When KNbSe3 (Cmc21, #36) is calculated with DFT-r2SCAN, the net magnetization is 0.0 μ_B/atom.
In experiments on CaMg2N2 (P-3m1), the band gap is 3.2 eV (trigonal P-3m1, powder, 300 K, diffuse reflectance). We ran DFT-HSE06 on CaMg2N2 (P-3m1, #164) and found that its calculated minimum vertical gap between the valence and conduction bands is 3.26 eV.
When Ca2CrRuO6 (P21/c, #14) is calculated with r2SCAN+rVV10, the volume is 11 Å³ per atom.
We ran DFT-r2SCAN on Gd2PtGe (Amm2) and found that its net magnetization is 0.0 μ_B/atom.
When YHfTaO6 (Pc) is calculated with DFT-r2SCAN, the volume is 12 Å³ per atom.
We ran DFT-r2SCAN on LiAgVO4 (Imma, #74) and found that its ρ is 4.39 g/cm^3 and its cohesive energy E_c is 4.72 eV atom⁻¹.
We ran DFT-r2SCAN on LuScNi4 (F-43m, #216) and found that its volume is 14 Å³ per atom.
We ran DFT-HSE06 on KLaW2O8 (P4/nnc, #126) and found that its enthalpy of formation is -2.6 eV atom⁻¹.
We ran r2SCAN+rVV10 on Bi3InSe6 (R3m, #160) (remark: the crystal is unstable) and found that its energy required to release solid Se is 0.59 eV atom⁻¹.
When NaBiHf2O6 (Amm2) is calculated with DFT-HSE06, the net magnetization is 0.0 μ_B/atom.
When RbNa2FeF6 (Fm-3m, #225) is calculated with r2SCAN+U, the calculated minimum vertical gap between the valence and conduction bands is 4.04 eV.
When CoNi (P-6m2, #187) is calculated with DFT-r2SCAN, the enthalpy of formation is 0.0 eV atom⁻¹.
When U4CN3 (Pm-3m) is calculated with the free ion's multiplets, the free-ion μ_eff of the f ion at room temperature is 3.7 μ_B.
When LaAsP4 (P-1, #2) is calculated with DFT-r2SCAN, the volume is 22 Å³ per atom.
When monoclinic FeNbO4 (P2/c, #13) is calculated with r2SCAN+U, the shear modulus μ is 77.6 GPa and the Young modulus is 206 GPa.
When CaPdH2 (P4/mmm, #123) is calculated with r2SCANh, the ρ is 5.13 g/cm^3 and the energy relative to the most stable decomposition products is 16 meV per atom.
When ordered Au2Se0.5S0.5 (P4mm, #99) is calculated with DFT-HSE06, the calculated band-gap energy is 0.5 eV.
When CaMnInO4 (C2, #5) is calculated with r2SCAN+U+rVV10, the volume is 12 Å³ per atom.
When Fe3CrO6 (R-3, #148) is calculated with DFT-r2SCAN, the enthalpy of formation is -1.9 eV atom⁻¹.
When Ba4Fe6O13 (I-43m) is calculated with r2SCAN+U, the volume is 19 Å³ per atom.
When NaLuSi2O4(OH)4 (P21, #4) is calculated with r2SCAN+rVV10, the volume is 9 Å³ per atom.
When LiWOs2 (Fm-3m, #225) is calculated with DFT-r2SCAN, the enthalpy of formation is 0.0 eV atom⁻¹.
When Hf3Pt3Al2 (P63/mcm, #193) is calculated with DFT-r2SCAN, the volume is 18 Å³ per atom.
We ran r2SCANh on MgCdSn (F-43m, #216) and found that its ρ is 5.48 g/cm^3.
We ran DFT-HSE06 on Li5ON (R3m, #160) and found that its volume is 8 Å³ per atom.
When Na2Se2 (P63/mmc, #194) is calculated with DFT-r2SCAN, the net magnetization is 0.0 μ_B/atom.
When Cr2Ta4O13 (C2/m, #12) is calculated with DFT-PBE, the net magnetization is 0.3 μ_B/atom.
We ran r2SCAN+rVV10 on NaYCu2O4 (P4/mmm) and found that its shear modulus μ is 59 GPa.
When CrVO3F (Amm2) (transition: Curie) is calculated with PBE+U fit to orders, Monte Carlo, the T_C from J_ij fitted to energies of spin configurations is 186 K.
We ran r2SCAN+rVV10 on SrLaTaO5 (C2, #5) and found that its enthalpy of formation is -3.5 eV atom⁻¹.
When monoclinic GeAs is calculated with rev-vdW-DF2, the enthalpy of formation is 0.0 eV atom⁻¹.
When CuZn2GaSe4 (P-42c) is calculated with DFT-HSE06, the calculated band-gap energy is 1.6 eV.